We ran r²SCAN+rVV10 on LiSc2Os (space group Fm-3m) and found that its mean atomic volume is 17 Å^3/atom. We ran HSE on rhombohedral lanthanum oxide fluoride (space group R-3m) and found that its mean atomic volume is 16 Å^3/atom. When LaOF (R-3m) is measured, the volume is 15.96 Å³/atom (diffraction). When SrZrO3 (strontium zirconium oxide) (space group Pnma) is calculated with HSE, the mean atomic volume is 14 Å^3/atom. In the lab, it shows a volume of 13.79 Å³/atom (diffraction). When HfWO4 (space group P2/c) is calculated with r²SCAN+rVV10, the mean atomic volume is 12 Å^3/atom. We ran r²SCAN+rVV10 on As4Te4 (space group P2_1/c) and found that its mean atomic volume is 30 Å^3/atom. When Be8PbSn7As12P4 (space group P1) is calculated with r²SCANh, the mean atomic volume is 22 Å^3/atom. We ran r²SCAN on Hf2NbMn8Al (space group P3m1) and found that its mean atomic volume is 15 Å^3/atom. We ran r²SCAN on Tl2HfTe3 (space group P2_1/m) and found that its mean atomic volume is 34 Å^3/atom. We ran r²SCAN on MnNi6Zn (space group P4/mmm) and found that its mean atomic volume is 11 Å^3/atom. We ran r²SCAN on Cd15Be8ZrO24 (space group P1) and found that its mean atomic volume is 12 Å^3/atom. When LuTi15O32 (space group P-4m2) is calculated with r²SCANh, the mean atomic volume is 12 Å^3/atom. When Th2Ge3 (space group Immm) is calculated with r²SCAN, the mean atomic volume is 24 Å^3/atom.